γ-TiAl [P4/mmm, no. 123]
functional: DFT-r2SCAN
modulus of rigidity: 76 GPa
E: 187 GPa
measured: TiAl (L1_0, P4/mmm): Young's modulus = 173 GPa (298 K); TiAl (γ, P4/mmm): shear modulus = 75.7 GPa (298 K)

ordered SnSe<sub>0.5</sub>S<sub>0.5</sub> [Pmn2<sub>1</sub>, no. 31], temperature: 600, bands: hse06, carriers: holes, doping: 19
functional: strained cells' levels (r²SCAN, without spin-orbit coupling)
hole deformation potential: 4.1 eV

triclinic Ag<sub>2</sub>Mo<sub>2</sub>O<sub>7</sub>, element: O, site: O2
functional: BSE on r²SCAN
redshift of the first oxygen K-edge peak from the conduction band onset by the Bethe-Salpeter equation: 1.7 eV
X-ray linear dichroism (XLD) at the oxygen K edge: 5.97 Mb

ScNb2C3 [P-3m1]
functional: DFT-r2SCAN
spectral width of the hyperbolic region: 0.00 eV
chroma in the L*a*b* color space: 4
L*: 68
a* (CIE 1976 L*a*b*): 0.00
CIELAB yellow-blue coordinate b*: -4
minimum ħω_p over polarizations: 4.50 eV

NaYP4O12 [Cc]
functional: r²SCAN+rVV10
theoretical density: 3.22 g/cm3
cohesion energy: 5.67 eV/atom

NiTeO<sub>4</sub> [P2<sub>1</sub>/c, no. 14]
functional: Boltzmann equation in r²SCAN+U
remark: without scattering by spins
ratio of maximum to minimum directional lattice thermal conductivity at room temperature from the Boltzmann transport equation with r2SCAN+U: 1.63
r2SCAN+U BTE phonon thermal conductivity κ<sub>ph</sub> in the direction of poorest heat conduction at room temperature: 15.88 W/(m·K)
directionally averaged κ<sub>L</sub> at room temperature (BTE, r2SCAN+U): 19.57 W/(m·K)
average lattice thermal conductivity at room temperature for a grain size of 50 nm (r2SCAN+U): 9.3 W/(m·K)

Cu<sub>2</sub>ZnGeTe<sub>2</sub>Se<sub>2</sub> [C2, no. 5]
functional: r²SCAN+rVV10
E<sub>form</sub>: -0.30 eV/atom

CoP<sub>2</sub> [P2<sub>1</sub>/c, no. 14]
functional: DFT-r2SCAN
largest eigenvalue of κ<sub>lat</sub> (r2SCAN, phonon BTE, T = 300 K): 64.69 W/(m·K)

Fe<sub>3</sub>Al<sub>2</sub>Si<sub>4</sub> [Cmcm, no. 63]
functional: DFT-r2SCAN
lowest principal resistivity ρ<sub>min</sub> at room temperature (phonon scattering only): 6.54 μΩ-cm

α-cristobalite SiO<sub>2</sub> [P4<sub>1</sub>2<sub>1</sub>2, no. 92]
functional: DFT-r2SCAN
modulus of rigidity: 43 GPa
E: 65 GPa
measured: shear modulus = 39.1 GPa (Hill average of Brillouin-scattering elastic constants), Young's modulus = 65.17 GPa (α-cristobalite, 298 K, isotropic aggregate average from single-crystal elastic constants)

Heusler Co2FeGe [Fm-3m], (110) surface
functional: DFT-r2SCAN
electron work function: 4.74 eV

U<sub>2</sub>V<sub>2</sub>O<sub>11</sub> [P2<sub>1</sub>/c, no. 14]
functional: DFT-HSE06
theoretical energy gap: 4.21 eV